Computed values

crystal, space group, case, method, result, experiment
ScNi₂Ga, Fm3̄m, -, r2SCAN meta-GGA, mean E_vac for a set of vacancies 0.00 eV, -
Ca₂Co₃O₈, R3̄m, -, "r2SCAN, for its lowest face", surface energy γ 1.09 J m⁻², -
CuAlCr₄S₈, F4̄3m, -, HSE06 hybrid DFT, calculated energy band gap 2.12 eV, -
Ni2ZnSn, Fm-3m, -, r2SCAN meta-GGA, magnetic moment 0.00 μ_B/atom, -
Sr3Al3N5, P-1, (10-1) surface, r2SCAN+rVV10, E_surf 1.11 J m⁻², -
Sr2Bi2Se5, P-3m1, interstitial Se, "the study of a defect (r2SCAN+rVV10, against HSE06's band edges)", ΔE_f of the defect at midgap under optimal growth conditions for its formation 1.49 eV; interstitial formation energy at mid-gap (elemental reference) 1.37 eV, -
Ba₂MgZr₃O₉, P4/mmm, -, r2SCAN+rVV10, vertical energy gap from the conduction band edge to the next band up 0.58 eV; minimum VB1–VB2 splitting over states near the VBM 0.00 eV; hole effective mass in the lightest direction 2.29 m_0; maximum eigenvalue of the hole effective-mass tensor 2.32 m_0; absolute VBM offset between spin channels 0.00 eV; separation ΔE between the top valence band and the next lower band at the hole band edge 0.00 eV, -
Rb3BAs2, C2/c, -, "derived from HSE06, and from the study of doping limits (r2SCAN, against HSE06's band edges)", separation of the n-type and p-type Fermi-level pinning energies 2.40 eV, -
Zr2Nb3Re, R-3m, (20-25) surface, r2SCAN meta-GGA, E_vac − E_F 3.57 eV, -
LaAg(IO₃)₄, Cc, Cd atom occupying an Ag lattice site (CdAg), the study of a defect in HSE06 (with r2SCAN+rVV10's lattice and size correction), "HSE06 acceptor ionisation energy of the defect, measured from the top of the valence band 2.75 eV; distance of the deepest charge transition level from the closer band edge, calculated with HSE06 1.50 eV; dopant donor ionisation energy from the conduction-band edge calculated with HSE06 1.50 eV", -
AlGeTe3, R-3, -, r2SCAN+rVV10, crystal density 5.43 g/cm3; energy above the convex hull of competing phases -6 meV/atom; crystal binding energy relative to isolated atoms 3.36 eV/atom, -
LaMgPd, P6̄2m, -, GGA-PBEsol, rigidity modulus 24 GPa; tensile modulus 64 GPa, -
ScGe₃, Cmcm, -, "r2SCAN, quasi-harmonic to first order", "direction-averaged linear expansion coefficient α_L(300 K) computed with the r2SCAN functional 14.4 ppm/K; mean linear CTE (300–1000 K, r2SCAN) 15.0 ppm/K; mode-averaged Grüneisen parameter at 300 K calculated with the r²SCAN functional 1.69; r2SCAN thermal pressure coefficient at 300 K 3.61 MPa/K", -
schiavinatoite (NbBO₄), -, -, HSE06 hybrid DFT, calculated energy band gap 4.29 eV, -
Ag₃ZrTe₄, P4̄3m, -, r2SCAN+rVV10, magnetic moment 0.00 μ_B/atom, -
Ruddlesden–Popper Ba₃Zr₂O₇, -, -, HSE06 hybrid DFT, "N_v*K* (electrons, HSE06) 2.8; HSE06 conduction-band effective mass in the light-mass direction 0.36 m_0; minimum vertical separation between the two lowest conduction bands near the CBM (HSE06) 0.16 eV; assured electron Fermi-surface complexity factor N_v*K* at the HSE06 level 2.8; assured HSE06 electron DOS effective mass 1.05 m_0; minimum direct CB1–CB2 splitting near the CBM (HSE06, up to 5 eV) 0.16 eV", -
HfNiGa, P6̄2m, -, r2SCAN meta-GGA, degree of elongation of the equilibrium particle shape 1; equilibrium crystal shape (ECS) flatness 1.1; area-weighted mean surface energy from the Wulff construction 2.08 J m⁻²; E_form (5 nm NP) -0.427 eV/atom; degree of sphericity of the equilibrium crystal habit 0.96, -
zircon gadolinium orthovanadate, -, -, r2SCAN+U, volumetric strain ΔV/V_0 due to filling with Li 4.7 %; average Li insertion potential vs. Li metal 1.55 V; decomposition energy after filling with lithium (negative if stable) 69 meV/atom; number of Li atoms inserted per formula unit 1; average binding energy E_b of Li inserted into the lattice voids 1.55 eV, -
hexagonal close-packed titanium, -, -, r2SCAN meta-GGA, calculated energy band gap 0.00 eV, "band gap 0 eV (a metal, no gap)"
Mg3TeSe2, Cc, -, r2SCAN meta-GGA, V/N 28.6 Å^3/atom, -
La₂Pt₃Si, Pmm2, face: (1 0 1), r2SCAN meta-GGA, area-weighted mean surface energy from the Wulff construction 1.06 J m⁻²; equilibrium crystal shape (ECS) flatness 1.15; degree of elongation of the equilibrium particle shape 1.03; degree of sphericity of the equilibrium crystal habit 0.92; E_form (5 nm NP) -1.012 eV/atom; proportion of the equilibrium crystal habit covered by {101} faces 3 %, -
Co₈Al₁₆B, R3m, no spin, r2SCAN meta-GGA, formation enthalpy -0.28 eV/atom, -
Ti2N2F, I4/mmm, (001) surface, r2SCAN meta-GGA, E_vac − E_F 5.97 eV, -
Bi₃InO₆, R3̄, -, r2SCAN meta-GGA, V/N 16.6 Å^3/atom, -